Calculated properties

Formula	Symmetry	Case	Method	Remark	Result	experimental value
zinc-blende InSb	-	-	PBEsol	-	mean atomic volume 34.3 A^3/atom	volume = 33.98 Å³/atom (diffraction)
In₅P₃As₂	I4̄m2	substitutional silicon impurity at the indium site (Si(In)) (site 2 of 3), 20% Si	PBE0	doubtful: the step to a band edge, which was taken from another method's bands, may not hold here	calculated occupied-unoccupied gap 0.000 eV	-
InScAlGaO₆	R3	-	r2SCAN	doubtful: it includes the strain energy of another functional's geometry	ΔE_mix vs. R3 InAlGa₂O₆ and R3 InSc₂AlO₆ -2.272 meV/atom	-
Ge4SSeTe2	Pm	neutral Te vacancy (site 1 of 2), 32-atom cell	HSE06@PBE	-	calculated widest band gap in the vicinity of the Fermi level 0.722 eV; calculated occupied-unoccupied gap 0.722 eV	-
Au₂BrI	Amm2	substitutional selenium impurity at the bromine site (Se(Br)), 1 in 8	vdW-DF-C09	doubtful: it includes the strain energy of another functional's geometry	substitution energy 1.23 eV	-
MgPbI₄	P3̄m1	-	HSE06@PBE	-	calculated widest band gap in the vicinity of the Fermi level 2.985 eV; calculated occupied-unoccupied gap 2.985 eV	-
MoCoSi	Pnma	-	MACE-MPA-0 (machine-learned potential)	-	Voigt–Reuss–Hill shear modulus 116.1 GPa; VRH Young's modulus 304.6 GPa	-
VPtSSe3	Pm	sheet, 2 layers	PBE+D3(BJ)	-	avg. NN distance rNN 2.420 Å; geometric thickness (center to center of the outermost atoms) 8.844 Å; average interlayer distance d 5.621 Å	-
Cd₅S₃Se₂	R3m	neutral cadmium-site vacancy (V(Cd)) (site 2 of 5), 30-atom cell	PBEsol	doubtful: the moment doesn't fit the electron count, so bands are partly filled on this k-mesh	total spin magnetic moment of the cell 0.680 Bohr magnetons; maximum local spin moment 0.089 Bohr magnetons	-
WSTe	R3m	-	PBE+D3(BJ)	-	mean atomic volume 20.6 A^3/atom	-
In (001) surface	I4/mmm	9.0 Å film	PBEsol	-	avg. NN distance rNN 3.300 Å; slab thickness between the outermost nuclei 6.882 Å	-
Co₂Cu (001) surface	P2/m	12.3 Å film	PBE	-	DOS within ~0.2 eV of EF 1.049 states/eV per atom; spin polarization around the Fermi energy -68.25 %; maximum local spin moment 1.772 Bohr magnetons	-
NiSb₂O₄	P4₂/mbc	-	PBEsol	not the ground state	calculated widest band gap in the vicinity of the Fermi level 0.240 eV; calculated occupied-unoccupied gap 0.240 eV	-
SrBiS₂F	P4/nmm	two-dimensional crystal, 1 layer	r2SCAN+D3(BJ)	-	electron affinity χ 4.15 eV	-
ScLuO₃	C2/m	-	MACE-MPA-0 (machine-learned potential)	-	formation enthalpy -3.68 eV atom⁻¹	-
HfZrCN	R3m	substitutional lead impurity at the hafnium site (Pb(Hf)), 1 in 7	PBE	-	DOS within ~0.4 eV of EF 0.247 states/eV per atom	-
Al₂PAs	R3m	-	SevenNet-0 (machine-learned potential)	-	mean atomic volume 22.1 A^3/atom	-
NbMn (010) surface	Cmmm	11.1 Å film	PBEsol	-	avg. NN distance rNN 2.535 Å; slab thickness between the outermost nuclei 9.136 Å; min. internuclear distance 2.487 Å	-
CdI2-type PtSe₂	-	substitutional sulfur impurity at the selenium site (S(Se)), 1 in 18	PET-OMat-S (machine-learned potential)	doubtful: it includes the strain energy of another functional's geometry	substitution energy 0.11 eV	-
wurtzite AlN	P6₃mc	-	PBE	-	lattice parameter along the a axis 3.130 Å; c 5.018 Å; calculated density 3.197 g/cm3; avg. NN distance rNN 1.903 Å; min. internuclear distance 1.903 Å	a = 3.11, c = 4.979 Å (hexagonal), density = 3.26 g/cm³ (wurtzite, 300 K)
C₂AsPTe	-	two-dimensional crystal	LDA	-	DOS within ~0.4 eV of EF 0.231 states/eV per atom	-
ZrSb	P213	(001) surface, 5.6 Å film	PBEsol	-	E_vac − EF 4.48 eV	-
NaBiF₄ (112̄0) surface	R3̄m	6.0 Å film	LDA	-	ionization potential (IP) 6.30 eV	-
In₂Bi (112̄0) surface	P6₃/mmc	5.4 Å film	PW91	-	DOS within ~0.2 eV of EF 0.369 states/eV per atom	-